DFT results

[PBE0] IrSn₂ intermetallic [Fm-3m]: cell volume per atom = 21.2 Å³ per atom [experiment: volume = 21.22 Å³/atom (diffraction)]
[rev-vdW-DF2] half-Heusler TiNiSn [F-43m]: cell volume per atom = 17.2 Å³ per atom [experiment: volume = 17.44 Å³/atom (diffraction)]
[vdW-DF-cx] SmPd2Al3 [P6/mmm]: cell volume per atom = 17.6 Å³ per atom [experiment: volume = 17.76 Å³/atom (diffraction)]
[optB88-vdW] CsGeI₃ [R3m]: cell volume per atom = 43.0 Å³ per atom [experiment: volume = 42.79 Å³/atom (293 K, diffraction)]
[SCAN] BaMgF₄ (barium magnesium fluoride) [Cmc2₁]: cell volume per atom = 14.3 Å³ per atom [experiment: volume = 14.44 Å³/atom (100 K, diffraction)]
[r²SCAN] Pb₅Ge₃O₁₁ [P3]: cell volume per atom = 17.2 Å³ per atom [experiment: volume = 16.76 Å³/atom (diffraction)]
[PBE+D3] Nb3Ir [Pm-3n]: cell volume per atom = 16.7 Å³ per atom [experiment: volume = 16.92 Å³/atom (diffraction)]
[BEEF-vdW] Mn2ZnAs2 [P-3m1]: cell volume per atom = 17.4 Å³ per atom [experiment: volume = 19.13 Å³/atom (diffraction)]
[r²SCAN] AlOCl [Pmmn]: cell volume per atom = 15.3 Å³ per atom [experiment: volume = 16.71 Å³/atom (diffraction)]
[SCAN] CsOH [Cmc2₁]: cell volume per atom = 18.2 Å³ per atom
[r2SCAN+D3] C15 HoPt₂: cell volume per atom = 18.1 Å³ per atom [experiment: volume = 18.19 Å³/atom (diffraction)]
[r²SCAN] WCl4 [C2/m]: cell volume per atom = 24.8 Å³ per atom